Calculated properties

With PET-OMAD-S (machine-learned potential), we obtain for MoPtZn (space group P4mm, No. 99) a volume of 14.5 Å³/atom.

With WC, we obtain for Zr2CrZn3 (space group R-3m) a net magnetic moment of 0.00 μB/atom.

With r²SCAN, we obtain for Cu2Au2Ag (space group C2/c) (-0.75% biaxial strain in the (001) plane) a volume of 15.1 Å³/atom.

Calculations on Ga5P4Sb (space group I-4m2, No. 119) with GGA-PBEsol yield a hole mass (harmonic mean over directions) of 0.171 m_e, a shear modulus (Hill average) of 46.42 GPa, a Young's modulus (Hill average) of 115.8 GPa, an elastic constant C11 of 148.3 GPa and an elastic constant C12 of 26.71 GPa.

Calculations on InSnI2Br (space group Cm) with WC (remark: doubtful: it includes the strain energy of another functional's geometry) yield a formation energy of -0.68 eV/atom.

Calculations on HfTiSb (space group P4/nmm, No. 129) with r2SCAN+D3(BJ)-ATM yield a formation energy of -0.61 eV/atom.

Calculations on VZn2Ga (space group C2/m, No. 12) with HSE yield a volume of 13.9 Å³/atom.

Calculations on GeNb3C3Sn (space group Pmm2, No. 25) (+1% (001) biaxial strain) with r2SCAN+rVV10 yield a lowest optical phonon at the zone centre (negative if imaginary) of 42.37 cm⁻¹.

With PBEsol+DMFT, we obtain for Pd2RhAl (space group P4/mmm, No. 123) a largest lasting moment of a d shell in the paramagnet of 0.159 μB, a largest instantaneous moment of a d shell of 1.194 μB and a mass enhancement of the quasiparticles of 1.181.

With vdW-DF3-opt1, we obtain for NaYO2 (sodium yttrium oxide) (space group I4_1/amd, No. 141) a volume of 13.4 Å³/atom. As measured, NaYO2 (C2/c) has a volume of 13.62 Å³/atom (diffraction).

Calculations on Zr2PSe2 (space group C2/m, No. 12) with r2SCAN+D3(BJ) yield a density of states within about 0.4 eV of the Fermi level of 0.305 states/eV per atom and a highest zone-centre vibration of the computed cell of 377.5 cm⁻¹.

Calculations on BaSrPtI (space group P2_1/m, No. 11) with WC (remark: doubtful: it includes the strain energy of another functional's geometry) yield an energy of mixing from Sr2PtI and Ba2PtI in the P21/m structure of -12.11 meV/atom.